compound	symmetry	experimental value	method	remark	result
V8O	#2	-	r2SCAN+rVV10	-	bulk elastic modulus 212 GPa
Ti4ZnGa5	#83	-	r2SCAN	-	bulk elastic modulus 121 GPa
B2 ScRh	-	-	r2SCAN	-	plasma energy ħω_p (r2SCAN) 4.53 eV; ρ(300 K) for 8 nm × 8 nm wire from r2SCAN 22.6 μΩ·cm; phonon-limited electrical resistivity at 77 K from the Ziman formula 0.52 μΩ·cm; Drude mean free time of electrons at 300 K from the r2SCAN functional 65.6 fs; temperature coefficient of the phonon-limited resistivity at 300 K in r2SCAN 0.370 % per K; ratio of the largest to the smallest principal resistivity calculated with r2SCAN 1.00
SrCaMn(PO4)2	#2	-	r2SCAN+U	-	shear modulus μ 37 GPa; Young's modulus 96 GPa
BeCdSi2As4	#82	-	AMSET without the carriers' screening of phonons (r2SCAN's bands fitted to HSE06's, with spin-orbit coupling)	-	μh (AMSET, 600 K) 114 cm² V⁻¹ s⁻¹; peak thermoelectric power factor (PF) for holes calculated with AMSET at 600 K 33.9 μW/(cm K²); thermoelectric power from AMSET for 10¹⁹ holes/cm³ at 600 K 369 μV/K; dimensionless figure of merit at 600 K, optimized over hole concentration, for an assumed phonon thermal conductivity 1.01; second-best-axis μp at 600 K computed with AMSET 119 cm² V⁻¹ s⁻¹; polar optical phonon scattering rate of holes in the pure crystal at 600 K 25.5 per ps
quadruple perovskite PrCu3Mn4O12	-	-	Meep, on r2SCAN	-	wire grid polarizer contrast ratio at 193 nm 16.6 dB; optical transmission through the wire-grid polarizer (WGP) at 193 nm 32 %
BaCaSn	Pnma	-	HSE06	-	highest zone-centre vibrational wavenumber from HSE06, excluding the LO shift 172 cm⁻¹; HSE06 IIR of the most intense line 138 km/mol per formula unit; HSE06 total integrated infrared absorption intensity per unit volume 6.44 km/mol per Å³; fraction of the total IR intensity in the strongest line (HSE06) 19 %
Tl2HgSnS4	I-42m	-	r2SCAN+rVV10	without LO-TO splitting	highest-frequency Γ mode without LO–TO splitting 349 cm⁻¹
orthorhombic lithium gallium sulfide	-	volume 20.01 Å³/atom (diffraction)	r2SCAN+rVV10	-	volume per atom 19.8 A^3/atom
Sc6As5Te	P63/mmc	-	r2SCAN	-	net magnetic moment μ 0.00 μB/atom
Ho6IrO12	R-3	-	r2SCAN	-	volume per atom 13.2 A^3/atom
Ta4Ga2C	#12	-	r2SCAN	-	net magnetic moment μ 0.00 μB/atom